DFT results

r2SCAN meta-GGA predicts that chalcopyrite magnesium silicon diphosphide has a formation energy of -0.5 eV per atom.

r2SCAN meta-GGA predicts that KLuZrSe4 in P2/m has a formation energy of -1.8 eV per atom.

optB88-vdW gives Pb2IBr2Cl in Pmc21 a formation energy of -1.0 eV per atom.

r2SCAN meta-GGA predicts that CaTaN$_2$ (calcium tantalum nitride) in P6$_3$/mmc has a formation energy of -1.4 eV per atom. In experiments on CaTaN2 (R-3m), the formation enthalpy is -643.7 kJ/mol (powder, high-temperature oxide melt drop solution calorimetry).

r2SCAN+rVV10 predicts that Ta$_2$Mo$_2$O$_{11}$ (tantalum molybdenum oxide) in R-3m has a formation energy of -2.6 eV per atom.

r2SCAN meta-GGA predicts that calcium magnesium nitride (CaMg$_2$N$_2$) in P-3m1 has a formation energy of -1.0 eV per atom.

r2SCAN meta-GGA gives Sr2Mn2CuAs3 in P63/mmc a formation energy of -0.9 eV per atom.

DFT (PBEsol) predicts that Li$_{15}$Mg$_6$Cu$_{15}$Sb$_4$ (lithium magnesium copper antimonide) in R-3m has a formation energy of -0.3 eV per atom.

r2SCAN meta-GGA gives LiN in Immm a formation energy of -0.4 eV per atom.

r2SCAN meta-GGA gives Ti3MoB2 in Amm2 a formation energy of -0.6 eV per atom.

r2SCAN meta-GGA gives V$_2$CS in P6$_3$/mmc a formation energy of -0.8 eV per atom.

r2SCAN meta-GGA predicts that NaTl2GaF6 in Fm-3m has a formation energy of -2.6 eV per atom.

r2SCAN+rVV10 gives CdSrSiS$_4$ in Ama2 a formation energy of -1.3 eV per atom.

r2SCAN meta-GGA predicts that Sr$_5$Ca$_3$Si$_4$ (strontium calcium silicide) in Pm has a formation energy of -0.5 eV per atom.

r2SCAN+D4 gives SbAsOSe$_2$ in P2$_1$/c a formation energy of -0.5 eV per atom.

r2SCAN+rVV10 predicts that Hf$_4$C$_3$F$_2$ in P-3m1 has a formation energy of -1.8 eV per atom.

r2SCAN meta-GGA gives OsRhAs$_2$ (osmium rhodium arsenide) in P2$_1$/m a formation energy of -0.2 eV per atom.

r2SCAN meta-GGA gives CsInF$_2$ (cesium indium fluoride) in C2/c a formation energy of -2.4 eV per atom.

r2SCAN meta-GGA gives MnP-type palladium monogermanide in Pnma a formation energy of -0.4 eV per atom.

r2SCAN meta-GGA gives CaPd2Cd2 in I4/mmm a formation energy of -0.5 eV per atom.

r2SCAN meta-GGA gives ZrVAs (zirconium vanadium arsenide) in I4/mmm a formation energy of -1.0 eV per atom.

r2SCAN meta-GGA predicts that lead metagermanate (PbGeO$_3$) in R-3 has a formation energy of -1.6 eV per atom.

r2SCAN+rVV10 gives Rb$_3$Mg$_2$H$_7$ (rubidium magnesium hydride) in I4/mmm a formation energy of -0.4 eV per atom.

r2SCAN meta-GGA gives rubidium auride (RbAu) in P6$_3$/mmc a formation energy of -0.3 eV per atom.

r2SCAN meta-GGA predicts that lithium tetrachlorogallate (LiGaCl$_4$) in I-4 has a formation energy of -1.6 eV per atom.

r2SCAN+D4 predicts that CuAlBr4 in P-42c has a formation energy of -1.0 eV per atom.

r2SCAN meta-GGA gives Hg$_2$Mo$_2$O$_7$ (mercury molybdenum oxide) in P-1 a formation energy of -1.6 eV per atom.

HSE06+D3 predicts that HfPI in Pmmn has a formation energy of -1.0 eV per atom.

r2SCAN meta-GGA gives Hf3CBi in Cmcm a formation energy of -0.6 eV per atom.

r2SCAN meta-GGA predicts that BiAl₃Mg₂Ba₄K in P6̄m2, hexagonal has a formation energy of -0.3 eV per atom.

r2SCAN+rVV10 predicts that LaYO2I2 in P4mm has a formation energy of -3.1 eV per atom.

HSE06 hybrid DFT gives Li$_2$TiWO$_6$ (lithium titanium tungsten oxide) in R3 a formation energy of -2.5 eV per atom.